First-principles data

Experimentally, Cr3Ge (A15, Pm-3n) has a band gap of 0 eV (a metal, no gap).
Q: What does r2SCAN give for Cr3Ge (P63/mmc)?
A: The calculated VBM–CBM gap is 0.00 eV.

Q: What does revTPSS give for Sr₃HfTiO₇ (I4mm) (+0.75% isotropic strain within the (110) plane)?
A: The calculated VBM–CBM gap is 1.95 eV.

Q: What does PBEsol give for ordered PbMnS₀.₅Te₁.₅ (C2/m) (at the lattice parameters of Pb₂Cd₂STe₃)?
A: The calculated VBM–CBM gap is 0.00 eV.

Task: estimate the GW (G0W0 from r2SCAN) result for SbS₂ (C2/m) (+3% isotropic strain within the (001) plane).
Answer: calculated VBM–CBM gap 1.41 eV

Q: What does HSE06 give for Nb₂TiMo (P4/mmm) (at the lattice parameters of Nb₂WMo)?
A: The calculated VBM–CBM gap is 0.00 eV.

Q: What does HSE06 give for WTi₂Si₂C₅ (R3m) (external pressure of 10 GPa)?
A: The calculated VBM–CBM gap is 0.00 eV.

Task: estimate the PBEsol+DMFT result for Rh₂FeSe₆ (C2/m).
Answer: calculated VBM–CBM gap 0.00 eV

Task: estimate the r2SCAN result for ordered In₀.₆Sc₀.₄N (C2/m).
Answer: calculated VBM–CBM gap 1.82 eV

Task: estimate the HSE12s result for LaHfPO₆ (P312).
Answer: calculated VBM–CBM gap 5.35 eV

Q: What does HSE06 give for Ba₂Pd₆GeAs (R3̄m)?
A: The calculated VBM–CBM gap is 0.00 eV.

Task: estimate the r2SCAN+rVV10 result for CrPt₂ (Immm) (at the lattice parameters of NbPt₂).
Answer: calculated VBM–CBM gap 0.00 eV

Q: What does evGW@r2SCAN give for Na₃Ag₃Sb₂ (R3̄m)?
A: The calculated VBM–CBM gap is 0.67 eV.

Task: estimate the HSE06 result for ordered CdSiSb₀.₅P₀.₅As (C2).
Answer: calculated VBM–CBM gap 1.27 eV

Q: What does HSE06 give for UNi₅Al₂ (I4/mmm)?
A: The calculated VBM–CBM gap is 0.00 eV.

Task: estimate the r2SCAN result for Lu₂Fe₂O₃Se₂ (I4/mmm) (at the lattice parameters of Pr₂Fe₂O₃Se₂).
Answer: calculated VBM–CBM gap 0.00 eV

Measurements on Cd0.25Zn0.75Se (alloy, F-43m) find a band gap of 2.46 eV (film, 15 K, photoluminescence).
Q: What does HSE06 give for ordered Cd₀.₂₅Zn₀.₇₅Se (I4̄2m)?
A: The calculated VBM–CBM gap is 2.06 eV.